Simulation summary

V2C (P-3m1) / DFT-r2SCAN / bulk modulus: 236 GPa
Zr5ZnSn3(11-22) surface (P63/mcm) / DFT-r2SCAN / surface energy: 1.61 J/m²
Sc3ZnC (Pm-3m) / DFT-r2SCAN / density: 3.89 g/cm³ / energy above competing phases: 9 meV/atom / cohesive energy: 4.75 eV/atom / states at Fermi level: 0.59 per eV per atom
Nd3Rh7Sb4 (C2/m) / DFT-r2SCAN (remark: 4f moments left out) / magnetic moment: 0.00 μB per atom
YCrB4 (Pbam) / DFT-PBEsol / calculated band gap: 0.07 eV; vs observed: band gap = 0.17 eV
L12 TiPt3 (Pm-3m) / G₀W₀@r2SCAN / lifetime of electrons at 2 eV by G0W0: 2.39 fs / inelastic mean free path of electrons at 2 eV by G0W0: 1.3 nm / inelastic mean free path of electrons at 5 eV by G0W0: 1.3 nm / lifetime of holes at 2 eV by G0W0: 10.2 fs / inelastic mean free path of holes at 2 eV by G0W0: 4.6 nm
ordered Ba0.5Ca0.5ZrO3 (Imm2) / an optimally tuned hybrid with spin-orbit coupling / calculated band gap: 5.88 eV
AgMg2AlS4 (I-42m) / DFT-HSE06 / calculated band gap: 3.58 eV